Q: What does PBE give for MgHg7O8 (P3m1)?
A: The crystallographic density Dx is 9.096 g/cm3, the average nearest-neighbor distance is 2.205 Å, the unit-cell edge length a is 3.646 Å, the unit-cell edge length c is 24.67 Å and the average nearest-neighbor distance at the 4-coordinate Hg site is 2.288 Å.

Task: estimate the r2SCAN result for HfSe6TiZr (P3m1).
Answer: crystallographic density Dx 6.797 g/cm3, average nearest-neighbor distance 2.635 Å, unit-cell edge length a 4.937 Å, unit-cell edge length c 9.160 Å and Se-site bond distance averaged over the first neighbor shell 3.016 Å

Q: What does PBE give for H5Zr4 (P-42m)?
A: The crystallographic density Dx is 5.787 g/cm3, the average nearest-neighbor distance is 2.053 Å, the unit-cell edge length a is 4.613 Å, the unit-cell edge length c is 4.988 Å and the average nearest-neighbor distance at the 5-coordinate Zr site is 2.061 Å.

Q: What does PBEsol give for HfO6PbSr2 (P4/mmm)?
A: The crystallographic density Dx is 7.588 g/cm3, the average nearest-neighbor distance is 2.230 Å, the unit-cell edge length a is 4.162 Å, the unit-cell edge length c is 8.299 Å and the average nearest-neighbor distance at the 6-coordinate Pb site is 2.097 Å.

Q: What does PBEsol give for zinc-blende HfC (F-43m)?
A: The crystallographic density Dx is 10.02 g/cm3, the average nearest-neighbor distance is 2.173 Å, the unit-cell edge length a is 5.017 Å and the average nearest-neighbor distance at the 4-coordinate Hf site is 2.173 Å.
Experimentally, HfC (fcc, Fm-3m) has a density of 12.67 g/cm³.

Task: estimate the PBEsol result for rutile NbO2.
Answer: crystallographic density Dx 5.940 g/cm3, average nearest-neighbor distance 2.010 Å, unit-cell edge length a 4.918 Å, unit-cell edge length c 2.887 Å and average nearest-neighbor distance at the 6-coordinate Nb site 2.042 Å
When NbO2 (P42/mnm) is measured, the density is 5.9 g/cm³ (rutile type) and a = 4.84 Å (rutile).

Task: estimate the PBE result for bcc Ag.
Answer: crystallographic density Dx 9.976 g/cm3, average nearest-neighbor distance 2.857 Å, unit-cell edge length a 3.299 Å and average nearest-neighbor distance at the 8-coordinate Ag site 2.857 Å
When Ag (phase not stated) is measured, the density is 10.5 g/cm³ (293 K, cubic).

Q: What does r2SCAN give for In3La5 (P63/mcm)?
A: The crystallographic density Dx is 6.167 g/cm3, the average nearest-neighbor distance is 3.343 Å, the unit-cell edge length a is 9.482 Å, the unit-cell edge length c is 7.186 Å and the average nearest-neighbor distance at the 11-coordinate In site is 3.595 Å.

Task: estimate the PBE result for Cu2MnSe4Sn (Pmm2).
Answer: crystallographic density Dx 5.256 g/cm3 and average nearest-neighbor distance 2.465 Å
Experiment gives Cu2MnSe4Sn (tetragonal, I-42m) a density of 5.42 g/cm³ (X-ray density).

Q: What does PBEsol give for Al2O6SrZr (R32)?
A: The crystallographic density Dx is 5.359 g/cm3, the average nearest-neighbor distance is 1.956 Å, the unit-cell edge length a is 5.261 Å, the unit-cell edge length c is 12.75 Å and the average nearest-neighbor distance at the 12-coordinate Sr site is 2.651 Å.

Q: What does rev-vdW-DF2 give for MgO2Sn (P4/nmm)?
A: The crystallographic density Dx is 4.889 g/cm3, the average nearest-neighbor distance is 2.065 Å, the unit-cell edge length a is 3.889 Å, the unit-cell edge length c is 7.859 Å and the average nearest-neighbor distance at the 4-coordinate Mg site is 2.001 Å.

Task: estimate the PBEsol result for PbHfCSn (R3m) (at 1 GPa).
Answer: crystallographic density Dx 9.431 g/cm3, average nearest-neighbor distance 2.376 Å and average nearest-neighbor distance at the 4-coordinate Pb site 3.330 Å

Task: estimate the PBEsol result for ordered SnS0.5Se0.5 (R-3m).
Answer: crystallographic density Dx 5.798 g/cm3, average nearest-neighbor distance 2.902 Å, unit-cell edge length a 4.137 Å, unit-cell edge length c 20.20 Å and average nearest-neighbor distance at the 6-coordinate Sn site 2.923 Å

Task: estimate the LDA result for Sn (Pm-3m).
Answer: crystallographic density Dx 7.322 g/cm3, average nearest-neighbor distance 2.997 Å, unit-cell edge length a 2.997 Å and average nearest-neighbor distance at the 6-coordinate Sn site 2.997 Å
In the lab, Sn (β (white, body-centred tetragonal), I41/amd) shows a density of 7.29 g/cm³.

Task: estimate the PBE result for wurtzite GaP (P63mc).
Answer: crystallographic density Dx 4.007 g/cm3, average nearest-neighbor distance 2.381 Å, unit-cell edge length a 3.881 Å, unit-cell edge length c 6.396 Å and average nearest-neighbor distance at the 4-coordinate P site 2.384 Å
In experiments on GaP (F-43m), the density is 4.14 g/cm³. In experiments on GaP (P63mc), a = 3.839, c = 6.34 Å (nanostructure, powder X-ray diffraction).

Task: estimate the PBEsol result for FeMnPd6 (Fm-3m) (+1.5% biaxial strain parallel to (001)).
Answer: crystallographic density Dx 10.84 g/cm3, average nearest-neighbor distance 2.713 Å, shortest Pd–neighbor distance in the first coordination shell 2.713 Å, longest Pd–neighbour distance in the first coordination sphere 2.759 Å and ε⊥ (normal to the (001) plane) -1.971 %

Task: estimate the PBE result for alpha-cristobalite GeO2 (P41212).
Answer: crystallographic density Dx 3.685 g/cm3, average nearest-neighbor distance 1.779 Å, unit-cell edge length a 5.078 Å, unit-cell edge length c 7.313 Å and shortest interatomic distance involving Ge 1.779 Å
When GeO2 (P41212) is measured, a = 4.99, c = 7.06 Å (α-cristobalite type). When GeO2 (phase not stated) is measured, the density is 4.228 g/cm³ (298 K).

Task: estimate the PBE result for NbRhRu5Ta (Pmm2).
Answer: crystallographic density Dx 12.42 g/cm3, average nearest-neighbor distance 2.743 Å, unit-cell edge length a 3.891 Å, b-axis lattice constant 3.908 Å, unit-cell edge length c 7.758 Å and average nearest-neighbor distance at the 12-coordinate Rh site 2.755 Å

Task: estimate the PBEsol result for Mg2STe (P3m1).
Answer: crystallographic density Dx 3.147 g/cm3, average nearest-neighbor distance 2.532 Å, unit-cell edge length a 4.277 Å, unit-cell edge length c 6.937 Å and average nearest-neighbor distance at the 4-coordinate Mg site 2.623 Å

Q: What does PBEsol give for Al3O6Y (R3)?
A: The crystallographic density Dx is 4.587 g/cm3, the average nearest-neighbor distance is 1.907 Å, the unit-cell edge length a is 5.027 Å, the unit-cell edge length c is 13.19 Å and the average nearest-neighbor distance at the 6-coordinate Y site is 2.294 Å.

Task: estimate the PBE result for HfO6Se2 (P21/c).
Answer: crystallographic density Dx 4.721 g/cm3, average nearest-neighbor distance 1.757 Å, unit-cell edge length a 5.101 Å, b-axis lattice constant 8.846 Å, unit-cell edge length c 7.312 Å and lattice angle β of the conventional cell 112.8 °

Q: What does PBE give for LaO6V2Y (P4/mmm) (remark: not the ground state)?
A: The crystallographic density Dx is 6.136 g/cm3, the average nearest-neighbor distance is 2.079 Å, the unit-cell edge length a is 3.873 Å, the unit-cell edge length c is 7.681 Å and the average nearest-neighbor distance at the 12-coordinate Y site is 2.698 Å.

Task: estimate the r2SCAN result for Si4TiV (Amm2).
Answer: crystallographic density Dx 4.327 g/cm3, average nearest-neighbor distance 2.468 Å, unit-cell edge length a 3.554 Å, b-axis lattice constant 3.461 Å, unit-cell edge length c 13.18 Å and average nearest-neighbor distance at the 10-coordinate V site 2.595 Å

Q: What does LDA give for In4SbAs3 (Pmm2)?
A: The crystallographic density Dx is 5.832 g/cm3, the average nearest-neighbor distance is 2.628 Å, the unit-cell edge length a is 4.328 Å, the b-axis lattice constant is 8.664 Å, the unit-cell edge length c is 6.118 Å and the average nearest-neighbor distance at the 4-coordinate Sb site is 2.753 Å.